Calculated properties

crystal; symmetry; system; theory; result; experimental value
BN; F-43m; -; r2SCAN meta-GGA; average volume per atom 5.9 Å³/atom; volume = 5.91 Å³/atom (diffraction)
Sn5Te6; C2/m; (110) surface, 12.4 Å film; DFT (PBEsol); surface energy σ 0.26 J/m^2; -